Simulation summary

Rb2IBrF2 (Cmcm)
functional: AM05
calculated band gap: 1.9 eV

Sc2S2Te (P-3m1)
functional: r2SCANh
calculated band gap: 1.6 eV

AgAlS2 (P3m1), -0.5% biaxial strain in the (10-10) plane
functional: B1WC
calculated band gap: 2.9 eV
experimental value: AgAlS2 (I-42d): band gap 3.19 eV (the energy of the direct band-edge exciton, at 300 K, by thermoreflectance spectroscopy, on a single crystal)

Ti-Ta-Cr compound TiTaCr4 (F-43m), (110) plane strained biaxially by +2%
functional: HSE03+SOC
calculated band gap: 0.0 eV

ZrTiPt2Cu2In2 (P-4m2)
functional: hybrid DFT (HSE06)
calculated band gap: 0.0 eV

beta-HfMo2O8 (C2/c), +1% biaxial strain in the (001) plane
functional: DD-r2SCANH+SOC
calculated band gap: 5.3 eV

Cd5HgS6 (cadmium mercury sulfide) (P1)
functional: r2SCAN+D3(BJ)
calculated band gap: 1.4 eV

C3GeSi6 (R3m)
functional: HISS
calculated band gap: 0.0 eV

PbAg2Se2 (lead silver selenide) (P-3m1)
functional: DFT-LDA
remark: doubtful: the gap is so narrow that the bands may be crossed or inverted
calculated band gap: 0.1 eV

Ga3PAs2 (Imm2), in the unit cell of Al3PAs2
functional: r2SCAN0
calculated band gap: 2.6 eV

Pd-In-Ga-Sn compound Pd2InGaSn2 (P-4m2)
functional: hybrid DFT (HSE06)
calculated band gap: 0.0 eV

Rh-Cu compound Rh2Cu3 (I4/mmm), pressure: 16 GPa
functional: optB88-vdW
calculated band gap: 0.0 eV

ordered Ge0.2Si0.8 (Imma)
functional: HSE12
calculated band gap: 1.3 eV
experimental value: Ge0.2Si0.8 (alloy, amorphous): optical gap 1.62 eV (film, hydrogenated (a-Si1-xGex:H), glow discharge)

LaSb2O4I (P4/mmm)
functional: DFT (PBEsol)
calculated band gap: 0.6 eV

YBr3 (yttrium tribromide) (R-3)
functional: HSE06+D3(BJ)
calculated band gap: 4.9 eV

ramsdellite-type titanium(IV) oxide, pressure: 5 GPa
functional: DFT-LDA
calculated band gap: 2.5 eV
experimental value: TiO2 (anatase, I41/amd) at ambient pressure: band gap 3.25 eV

K2Na2MgZn3P4 (Fmm2), +3% uniaxial strain along [100], other dimensions held
functional: DD-RSH-CAM
calculated band gap: 1.7 eV

ZrSe2 (Pbca)
functional: hybrid DFT (HSE06)
calculated band gap: 1.3 eV
experimental value: ZrSe2 (P-3m1): band gap 1.18 eV

Cu5AgSi (copper silver silicide) (P4/mmm)
functional: DFT (r2SCAN)
calculated band gap: 0.0 eV

Al3P2Bi (P-4m2), in the unit cell of Al3P2Sb
functional: hybrid DFT (HSE06)
calculated band gap: 0.6 eV

SnZrCl6 (tin zirconium chloride) (R-3)
functional: GW (G₀W₀@r2SCAN)
calculated band gap: 4.0 eV

Sc2InAlN4 (scandium indium aluminum nitride) (R-3m)
functional: HSE03
calculated band gap: 2.3 eV

Ge2Si (I41/amd), (110) plane strained biaxially by +2%
functional: hybrid DFT (HSE06)
calculated band gap: 0.8 eV

Al2B3N5 (I-4m2)
functional: WC
calculated band gap: 2.5 eV